Simulation summary

According to GGA-PBE, Al3GaS6 (space group R3) has a C13 of 50.10 GPa, a C33 of 169.1 GPa, a C44 of 38.17 GPa, a polycrystalline Poisson's ratio ν (Hill average) of 0.288, a longitudinal sound speed in the polycrystalline material of 6.945 km/s and a polycrystalline transverse sound velocity of 3.791 km/s.
According to GGA-PBEsol, an ultrathin sheet of arsenic telluride (As2Te3) (uniaxial Δa/a_0 = +1.5% at fixed transverse dimensions, with a the shortest lattice vector) has a strain energy of 1.277 meV/atom and a uniaxial stress as force per unit width (positive for tension) of 0.755 N/m.
At the SevenNet-l3i5+D3(BJ) (machine-learned potential) level, half-Heusler PdSbSc (space group F-43m) (biaxially strained by +0.75% in the (110) plane) (remark: without LO-TO splitting) shows a highest Γ-point phonon frequency of 219 cm⁻¹.
According to PET-OMat-S (machine-learned potential), GaLa2Li2Si2 (space group Cmc2_1) has a K_0 of 56 GPa.
According to r²SCAN, AsGaIn3Sb3 (space group Pmm2) ([100]–[010] shear strain: +1.8%) has a calculated E_g of 0.00 eV.
According to DFT-LDA, AgO3Ru (space group Fd-3m) has a lattice parameter a of 9.888 Å, a crystallographic density D_x of 7.062 g cm⁻³ and a ⟨d_NN⟩ of 2.012 Å.
At the GGA-PBEsol level, InScSe3 (space group I-4m2) (biaxially strained by -3% in the (001) plane) shows a lattice parameter a of 3.754 Å, a cell length c of 17.49 Å, a crystallographic density D_x of 5.346 g cm⁻³, a ⟨d_NN⟩ of 2.582 Å, a shortest bond length from In to its first coordination sphere of 2.534 Å and a longest In–neighbour distance in the first coordination sphere of 2.534 Å.
According to GGA-PBEsol, PbCdSeTe (space group R3m) (+1.6% uniaxial strain along [0001]) (remark: without LO-TO splitting) has a highest Γ-point phonon frequency of 130 cm⁻¹.
At the PBEsol+D3(BJ) level, Hg5Se4Te (space group I-4m2) shows an E_form of -0.11 eV/atom.
At the GGA-PBE level, Ga3In5N8 (space group P-4) (biaxially strained by +0.5% in the (001) plane) shows a relative change in the (001) interplanar spacing of -0.619 %.
According to PET-OMAD-S (machine-learned potential), Ge3HMg5 (space group I4/mcm) has an atomic volume of 17.4 A^3/atom.
According to GGA-PBE, Ca4OSb2 (space group I4/mmm) (in the unit cell of Ca4As2O) has a calculated E_g of 0.63 eV.
According to r2SCANh, Li2O6TaV (space group R-3) (in the unit cell of Li2TaAsO6) has a calculated E_g^dir of 2.504 eV.
At the vdW-DF2 level, Ga4SeTe5 (space group Cm) (4 GPa) shows an atomic volume of 29.3 A^3/atom.
According to GGA-PBE, sodium yttrium chloride (Na3YCl6) (space group Fm-3m) (remark: doubtful: it includes the strain energy of another functional's geometry) has an E_form of -1.90 eV/atom.
According to r²SCAN, Al3NiPt (space group P3m1) (8 GPa) has a lattice parameter a of 4.043 Å, a cell length c of 4.977 Å, a crystallographic density D_x of 7.889 g cm⁻³, a ⟨d_NN⟩ of 2.429 Å, a shortest bond length from Pt to its first coordination sphere of 2.460 Å and a longest Pt–neighbour distance in the first coordination sphere of 2.800 Å.
In the lab, unstrained ScAlO3 (perovskite, Pnma) shows a density of 4.28 g/cm³. According to GGA-PBE, scandium aluminate (ScAlO3) (space group R32) (biaxially strained by +2% in the (0001) plane) has a lattice parameter a of 5.213 Å, a cell length c of 13.51 Å, a crystallographic density D_x of 3.759 g cm⁻³, a ⟨d_NN⟩ of 1.992 Å, a shortest bond length from O to its first coordination sphere of 1.952 Å and a longest O–neighbour distance in the first coordination sphere of 2.052 Å.
At the GGA-PBEsol level, Ga3PdSr (space group Cmcm) shows a calculated E_g of 0.00 eV.
At the SevenNet-0 (machine-learned potential) level, GeSi6Sn (space group P-42m) (0.5 GPa) shows an atomic volume of 22.0 A^3/atom.
At the PET-OMat-S (machine-learned potential) level, N3Nb2Ta4 (space group Cm) (biaxially strained by +1% in the (001) plane) shows an atomic volume of 13.7 A^3/atom.
At the rev-vdW-DF2 level, CdSn3O4 (space group Cm) shows an average electron effective mass of 0.36 m₀.
According to GGA-PBEsol, O8Ti3V (space group C222) (-1% uniaxial strain parallel to [100]) has a lattice parameter a of 5.278 Å, a b of 9.509 Å, a cell length c of 5.355 Å, a crystallographic density D_x of 3.985 g cm⁻³, a ⟨d_NN⟩ of 1.915 Å and a shortest bond length from V to its first coordination sphere of 1.899 Å.
According to GGA-PBEsol, In2GaAlSe6 (space group Cm) has an atomic volume of 27.6 A^3/atom.
At the r²SCAN level, LaLuO3 (space group P21/m) shows an atomic volume of 14.3 A^3/atom.
According to MACE-MPA-0 (machine-learned potential), CdO2Zn (space group P3m1) ([0001]–[1-100] shear strain: +1.5%) has a strain energy of 0.184 meV/atom and a shearing stress of 0.269 GPa.
According to DFT-LDA, a sheet of MoSTe (-1.5% biaxial strain in its plane) (remark: doubtful) has an ionization potential of 4.60 eV.
According to PET-OMat-S (machine-learned potential), Mn2CoPtNi12 (space group I4/mmm) has an atomic volume of 11.4 A^3/atom.
At the LAK level, C4Ta3V (space group P2_1/m) (+2% biaxial strain parallel to (001), zero out-of-plane strain) shows an electronic DOS in a window of about ±0.4 eV centered on the Fermi energy of 0.370 states/eV per atom.
According to PET-OMAD-S (machine-learned potential), Nb6AlP (space group Pm-3) has an atomic volume of 16.3 A^3/atom.
In experiments on Mn2AlB2 (Cmmm), a = 2.92, b = 11.061, c = 2.896 Å (powder XRD, on the paper's own axes). According to GGA-PBE, manganese aluminum boride MAB phase has a lattice parameter a of 2.892 Å, a b of 11.08 Å, a cell length c of 2.830 Å, a crystallographic density D_x of 5.806 g cm⁻³, a ⟨d_NN⟩ of 2.006 Å and a shortest bond length from B to its first coordination sphere of 1.744 Å.
In experiments on TiO2 (rutile, P42/mnm), the bulk modulus is 215 GPa. According to GFN1-xTB (tight binding), titanium dioxide(B) has a K_0 of 142 GPa.
According to PET-OMat-S (machine-learned potential), Sn2SSe (space group R-3m) (-1.5% biaxial strain in the (11-20) plane, other dimensions held) (remark: without LO-TO splitting) has a highest Γ-point phonon frequency of 178 cm⁻¹.